Calculated properties

Within RPBE, VIr3 (Pm-3m) is found to have a unit-cell parameter a of 3.851 Å. Experiment gives VIr3 (Pm-3m) a = 3.81 Å (diffraction). Within RPBE//rev-vdW-DF2, the reaction Si2H6* → SiH3SiH2* + H* on Mo(110) precovered with 7.1 F per nm² (1.12 nm² cell) (remark: the layer rearranges into a higher form than its reference, and a lower one may exist; an adsorbate has partly split; an adsorbed state may be short-lived; it may split as it lands; the barrier may be far too high, as the path may not begin at the reactant's lowest pose) is found to have an intrinsic activation energy of the surface step, from the adsorbed reactant of 0.53 eV. A hydrogen interstitial defect (H_i) in aluminum nitride AlN (charge 0, spin 1/2, about C3v symmetry, nucleus: Al with 4 N at 1.88 to 1.90 Å, 3.69 Å from the atom with the most spin, mean of 3 alike) was studied in HSE06 (remark: this charge is never the stable one; the isotropic part lacks core polarization), where its ²⁷Al isotropic hyperfine coupling constant equals 5.41 MHz and its ²⁷Al anisotropic hyperfine constant b (A∥ = a + 2b) equals 0.59 MHz. Within DD-r2SCAN + one-dimensional multiphonon theory with HSE06 coupling, a native carbon interstitial (C_i) in 4H-SiC (M_tot = 1 μ_B at q = +1, M_tot = 2 μ_B at q = 0) (remark: the spin is unsure; from an extrapolated curve; other routes probably dominate; depends on where the coupling is taken; such values missed their lab check badly, and real capture can be far faster) is found to have a σ_p (direct multiphonon, 300 K, q = 0) of 2.2e-20 cm². Within rev-vdW-DF2, decomposition of adsorbed CH2OH to adsorbed CH2 and adsorbed OH on the Ir(111) surface (remark: this method missed its lab check; further bonds break past the saddle) is found to have an intrinsic activation energy of the surface step, from the adsorbed reactant of 0.77 eV. Within r2SCAN+rVV10, Y in place of Hf paired with a vacancy of O at the head-to-tail 90° domain wall on (011) in polar orthorhombic (Pca21) Hf0.5Zr0.5O2 (a twin that exchanges b and c, by the operation (a,c,b), cations ordered in planes that alternate along a, charge +1, defect at (0, 0, 0) and (0.25, -0.25, -0.25) of the non-polar parent's cell, 3-fold O site, one defect per 75 Å² of wall) is found to have a smallest Y bond length, most stable domain-wall configuration of 2.12 Å, a Bader partial charge of the yttrium atom at its most favorable site at the domain wall of 2.22 e, a smallest Y bond length, lower-energy domain of 2.12 Å and a Bader partial charge of the yttrium atom in its preferred domain of 2.22 e. Within RPBE, an epitaxial Co monolayer with the in-plane lattice constant of its Cu(100) substrate (remark: the added element's arrangement is assumed) is found to have an electron work function of 4.54 eV. Within r2SCAN with semicore states, an O atom (bonded to 2 In and 1 Ga at 1.86 to 2.11 Å) (the lower in coupling of 2 such) in a-InGaZnO (In:Ga:Zn = 3:2:1) (quenched structure 2, no defects) (remark: such values missed their lab check; a learned potential made the glass) is found to have an electric quadrupole coupling constant C_Q of the O-17 nucleus of 5.24 MHz. orthorhombic molybdenum cobalt boride MoCoB (Pnma) (crystal structure from r2SCAN, cell edges b, a, c in order of increasing length) was studied in PBEsol, where its average Fermi velocity equals 2.51 ×10⁵ m/s. An O atom (neighbours Zn at 1.95 Å (which has 4 O), Zn at 2.03 Å (4 O), Zn at 2.04 Å (3 O), Zn at 2.19 Å (5 O); 2.46 Å from the defect) with the most spin in its sphere at interstitial H (charge 0; as H on metal; nearest metals Zn at 1.7 Å, Zn at 1.8 Å, Zn at 2.1 Å, Ga at 3.3 Å and Ga at 3.5 Å) in non-crystalline Ga-Zn oxide of metal composition Ga:Zn = 2:1 was studied in r2SCAN (remark: a learned potential made the glass; this form is never the stable one in HSE06), where its oxygen-17 isotropic hyperfine coupling (HFC) equals -29.0 MHz, its smallest-magnitude principal component of the oxygen-17 hyperfine interaction equals 14.0 MHz, its intermediate-magnitude principal value of the ¹⁷O hyperfine tensor equals 14.0 MHz and its ¹⁷O hyperfine principal value (largest in magnitude) equals -115 MHz. An H atom (neighbours Ga at 1.60 Å (which has 3 O), In at 2.39 Å (5 O); nearest O at 2.83 and 2.85 Å) at an O vacancy holding two H (charge +2; as one H on metal and a hydroxyl; the missing O was bonded to 1 In, 1 Ga and 1 Zn; nearest metals Ga at 1.8 Å, In at 2.4 Å, Zn at 2.5 Å, Zn at 3.0 Å and Ga at 3.6 Å) in amorphous InGaZnO4 was studied in HSE06 on r2SCAN geometries (remark: such values missed their lab check, which had only other elements; a learned potential made the glass), where its ²H quadrupolar coupling constant (C_Q) equals 0.067 MHz and its η_Q equals 0.13. Within B2GP-PLYP-D3(BJ)//ωB97X-D3(BJ), the gas-phase DEA reaction ClOF + e⁻ → ClO⁻ + F (remark: not checked against measurements) is found to have a thermochemical reaction threshold ΔE(0 K) of -0.73 eV. Within r2SCAN+rVV10, the reaction SiCl2(g) + H* → SiHCl2* (insertion in a surface bond) at a surface Si atom on H-covered Si(001)-2×1, strained by −3.0% in its plane (2.22 nm² cell) (remark: not checked against measurements) is found to have a reactant adsorption energy (negative if bound) of -0.54 eV and a reaction energy relative to the separated reactants of -1.99 eV. Within r2SCAN+rVV10, the reaction [C6H6N]* + Ru(tmm)(CO)3 → [C6H6N]Ru(tmm)(CO)2* + CO (Ru(tmm)(CO)3 = tricarbonyl(trimethylenemethane)ruthenium) at a full inhibitor layer of aniline (bound by aniline + OH* → C6H6N* + H2O; 2.3 per nm²), less one molecule per cell, on hydroxylated m-ZrO2(-111) slab carrying 4.5 bridging OH per nm² (A = 1.33 nm² per cell) (remark: not checked against measurements; the separated products may be too high) is found to have an E(separated products) − E(separated reactants) of 0.85 eV. Within RPBE on rescaled rev-vdW-DF2 geometries, Zr in place of one Al atom 2.5 Å below the Al/Sc-terminated Al3Sc(111) surface (remark: the same calculation in rev-vdW-DF2 missed its lab check on pure metals) is found to have an E_f(Zr_Al) with respect to solid Zr and Al of 0.87 eV and a segregation energy relative to the equivalent site 4.9 Å below the surface (negative if this site is favored) of -0.16 eV. gaseous CuO (name: copper monoxide) was studied in ωB97M-V//ωB97X-D3(BJ), where its energy change on structural relaxation of the cation after vertical ionization equals 0.01 eV.